[HSE06@PBE] zinc-blende BeS: calculated band gap = 4.1 eV [observed: band gap = 5.5 eV]
[CHGNet 0.3.0 (machine-learned potential)] BiLaO6V2 (space group R32): lowest optical phonon at the zone centre (negative if imaginary) = -51.56 cm⁻¹
[DFT-r2SCAN] CaCl2, ultrathin sheet: lattice constant a = 4.098 Å, mean distance to the nearest neighbour = 2.752 Å, height between the outermost atoms = 2.813 Å, shortest distance from Ca to its first shell of neighbours = 2.752 Å, longest distance from Ca to its first shell of neighbours = 2.752 Å
[PET-OMAD-S+D3(BJ) (machine-learned potential)] O6Pb2TiZr (space group Pmm2): volume = 13 Å³ per atom
[DFT-PBE] Al2SbP (space group R3m), Pm order with 50% unlike pairs: calculated band gap = 0.4 eV
[revPBE+D3] GeO12Si4Sn (space group C2), biaxially strained by +2% in the (001) plane, cell otherwise fixed: hole mass (harmonic mean over directions) = 3.211 m_e
[DFT-PBEsol] BiNiTm (space group F-43m): density = 11.10 g/cm³, mean distance to the nearest neighbour = 2.768 Å, lattice constant a = 6.393 Å, mean distance from the Bi site to its 4 nearest neighbours = 2.768 Å [observed: a = 6.371 Å (polycrystal, powder X-ray diffraction)]
[DFT-PBE] GaLuN3Y (space group Imm2), pressure: 12 GPa: longest distance from Y to its first shell of neighbours = 2.375 Å, change in volume = -6.093 %
[PBE+D3(BJ)] InSbTe3 (space group R3m), +2% [11-20] uniaxial strain, lateral dimensions fixed (remark: doubtful): density of states within about 0.2 eV of the Fermi level = 0.149 states/eV per atom
[DFT-PBE] YInN2 (space group P-3m1): hole mass (harmonic mean over directions) = 0.442 m_e
[PBE+D3(BJ)] AuBa2Br8Ga (space group P4mm): formation energy = -1.4 eV per atom
[DFT-PBE] AgInO (space group Cmme): formation energy = -0.3 eV per atom
[DFT-PBEsol] Cu3Au-type Cu3Pt (remark: doubtful): mean Fermi velocity = 5.784 10⁵ m/s
[DFT-PBEsol] KLaTe2 (space group R-3m), -3% uniaxial strain along [1-100], other dimensions held: static dielectric constant = 13
[DFT-r2SCAN] AlB2-type B2Mg, +4.5% [1-100] uniaxial strain, lateral dimensions fixed: density of states at the Fermi level = 0.222 states/eV per atom, mean Fermi velocity = 8.774 10⁵ m/s, energy relative to the unstrained cell = 24.88 meV/atom, uniaxial stress, positive in tension = 18.10 GPa
[rVV10] GeSbScSe5Sn (space group P3m1), (0001) plane strained biaxially by +1%: hole mass (harmonic mean over directions) = 0.651 m_e, energy relative to the unstrained cell = 1.457 meV/atom, mean in-plane stress, positive in tension = 0.879 GPa
[PBEsol+D3] CuAu-ordered GaAlAs2 (space group P-4m2), -0.5% biaxial strain in the (001) plane: calculated smallest direct gap = 0.838 eV
[SevenNet-0 (machine-learned potential)] CdHgS3Zn (space group P3m1), (0001) plane strained biaxially by -2.4%: volume = 24 Å³ per atom
[DFT-r2SCAN] ordered W0.5Mo0.5O3 (space group P4mm) (remark: doubtful): hole mass (harmonic mean over directions) = 1.601 m_e
[DFT-PBEsol] tetragonal O2Zr: static dielectric constant = 50 [observed: static permittivity = 26 (tetragonal, ceramic, 298 K, at 100 kHz)]
[PBEsol+D3(BJ)] vacancy-ordered double perovskite Cl6Cs2Pb: Poisson's ratio (Hill average) = 0.273, longitudinal speed of sound in a polycrystal = 2.562 km/s, transverse speed of sound in a polycrystal = 1.432 km/s, elastic Debye temperature = 154.6 K
[MACE-MPA-0 (machine-learned potential)] Mg3Hg5O8 (space group Pm): bulk modulus = 86 GPa
[DFT-PBEsol] perovskite F3KMg (space group Pm-3m), (001) plane strained biaxially by +1%: energy relative to the unstrained cell = 1.006 meV/atom, mean in-plane stress, positive in tension = 1.487 GPa
[rev-vdW-DF2] MgHgS2 (space group R3m): calculated smallest direct gap = 0.603 eV